Crystal	Space group	System	measured	Theory	Remark	Result
PtHfTe4	P2/m, No. 10	-	-	r2SCAN+D3(BJ)	-	volume 28.9 Å³/atom
Co2NiPd	P4/nmm	on the lattice of Co2PtPd	-	HSE06	-	density of states within about 0.2 eV of the Fermi level 0.451 states/eV per atom; spin polarisation near the Fermi level -49.42 %; largest spin moment on one atom 2.319 μB
Cu2RhTi	I4/mmm, No. 139	+1.5% uniaxial deformation along [100]	-	BLYP	-	volume 14.1 Å³/atom
GdMnRuGe2	I-4m2	-	-	PBEsol	not the ground state	density 8.970 g/cm³; mean distance to the nearest neighbour 2.565 Å; lattice constant a 4.009 Å; lattice constant c 10.56 Å; mean distance from the Gd site to its 16 nearest neighbours 3.210 Å
SnP2	Pa-3, No. 205	-	-	rSCAN	-	formation energy -0.04 eV/atom
ScGa2N3	Amm2	-	-	PBEsol	-	hole mass (harmonic mean over directions) 0.263 m_e
LiRbGeF6	P312, No. 149	under biaxial strain of +3% in the (11-20) plane	-	PBEsol+D3	-	energy relative to the unstrained cell 3.825 meV/atom; mean in-plane stress, positive in tension 1.358 GPa
MnBa2TeO6	P4/mmm, No. 123	-	MnBa2TeO6 (Fm-3m): ordered moment = 4.34 μB (for Mn, 2.1 K, neutron powder diffraction)	PBEsol	-	density of states within about 0.2 eV of the Fermi level 0.129 states/eV per atom; spin polarisation near the Fermi level 37.16 %; largest spin moment on one atom 3.083 μB
Nb2VW3	P4/mmm	-	-	r²SCAN	-	volume 16.0 Å³/atom
CsTlIn2Cl4	P2/m	-	-	HSE06	doubtful: it includes the strain energy of another functional's geometry	formation energy -1.16 eV/atom
Sn2CuBa	Cmcm, No. 63	-	-	r²SCAN	-	bulk modulus 51 GPa
C28H18N2O2	P21/c, No. 14	external pressure of 1.5 GPa	C28H18N2O2 (P21/c): optical gap = 1.7 eV (film, UV-vis absorption edge)	rev-vdW-DF2	-	calculated band gap 0.29 eV